First-principles data

According to HSE06, wurtzite magnesium selenide (ε_biax = -2.4% in the (10-10) plane) has a computed VBM–CBM gap of 3.66 eV. In the lab, unstrained MgSe (zincblende, F-43m) shows a band gap of 4.0 eV.

According to WC, InNiRhMg (space group F-43m, No. 216) has a V/N of 15.1 Å^3/atom.

At the PET-OMat-S (machine-learned potential) level, ScYN2 (space group Pmmn) shows a bulk modulus B_0 of 171 GPa.

At the r2SCAN level, AgBaSeF (space group P4/nmm, No. 129) (uniaxial strain ∥ [100]: +3%, transverse dimensions constant) shows a lowest optical phonon frequency at Γ (imaginary shown as negative) of 39.73 1/cm.

At the HSE06 level, zircon-type LuPO4 (space group I41/amd) (+3% uniaxial strain along [001]) shows a computed min. direct gap of 7.841 eV. Experimentally, unstrained LuPO4 (I41/amd) has an optical gap of 8.6 eV (host exciton creation energy).

According to rVV10, TaNbSi2C4 (space group P3m1) (remark: doubtful: the average over energy may be far from the value at the Fermi level itself, and can even change the other way) has a density of states N(E) averaged over approximately E_F ± 0.2 eV of 0.311 states/eV per atom.

At the rSCAN level, Mo4W2TaAg (space group P4/mmm, No. 123) shows a density of states N(E) averaged over approximately E_F ± 0.2 eV of 0.660 states/eV per atom.

According to r2SCAN, Cu2BeGeS4 (space group I-42m, No. 121) has a heat of formation of -0.61 eV per atom.